DFT results

Calculations on ordered Sn0.5Si0.5O2 (No. 216) with GGA-PBE yield a cell volume per atom of 22.9 Å^3/atom.
Calculations on B2 BrRb (+0.75% uniaxial deformation along [110]) with SevenNet-l3i5+D3(BJ) (machine-learned potential) yield a cell volume per atom of 34.9 Å^3/atom. When unstrained BrRb (Fm-3m) is measured, the volume is 40.65 Å³/atom (diffraction).
With DFT-LDA, we obtain for Mo3Ti (No. 65) a cell volume per atom of 15.0 Å^3/atom.
With PET-OMat-S (machine-learned potential), we obtain for KRbS3 (No. 36) (-3% uniaxial deformation along [001]) a cell volume per atom of 29.7 Å^3/atom.
Calculations on filled skutterudite Fe4Sb12Sr with GGA-PBE yield a cell volume per atom of 23.0 Å^3/atom.
With MACE-MPA-0 (machine-learned potential), we obtain for Ag3Ni2Sr (No. 191) (+0.5% biaxial strain parallel to (0001)) a cell volume per atom of 19.5 Å^3/atom.
With GGA-PBE, we obtain for LaGaSe3 (R-3c) a cell volume per atom of 25.0 Å^3/atom.
With PET-MAD-S 1.6 (machine-learned potential), we obtain for Hf4ZrCN4 (R3m) (-1% biaxial strain in the (0001) plane) a cell volume per atom of 11.8 Å^3/atom.